| Compound | Space group | System | Functional | Result | experiment |
|---|---|---|---|---|---|
| SnTi6Zn | #123 | 1 + 1 superlattice | PBEsol | V/N 16.4 Å3/atom | - |
| BaLa2Fe | R3m | - | PBEsol | V/N 33.5 Å3/atom | - |
| marcasite osmium dinitride | - | - | PET-OMat-S (machine-learned potential) | B0 353 GPa | bulk modulus = 358 GPa (synchrotron XRD in diamond-anvil cell) |
| Al2MnNi | #123 | - | PBEsol | D(E) averaged from about 0.4 eV below to about 0.4 eV above EF 0.493 states/eV per atom; spin polarisation near the Fermi level -24.09 %; largest local magnetic moment (spin contribution) 2.103 μB; magneto-crystalline anisotropy energy per atom (positive values indicate an easy axis) 0.103 meV atom⁻¹; K_MCA (> 0 for an easy axis) 1.358 MJ/m³; local orbital moment on the most magnetic species 0.025 μB | - |
| AlGaLa2Mg2Y2 | #28 | 2 + 2 superlattice | PBEsol | D(E) averaged from about 0.4 eV below to about 0.4 eV above EF 0.787 states/eV per atom | - |
| A-type neodymia | - | - | PBEsol | largest local magnetic moment (spin contribution) 2.827 μB | ordered moment = 1.87 μB (trigonal A-type, ceramic, for Nd, 0.28 K, neutron powder diffraction) |
| Cl6CuInKRb | #216 | 1 + 1 superlattice | MACE-MPA-0 (machine-learned potential) | highest Γ-point phonon frequency of the simulation cell 259.0 cm^-1 | - |
| MoWPt4Co2 | C2/m | 2 + 2 superlattice | SOGGA11 | magnetic moment 0.13 μB per atom | - |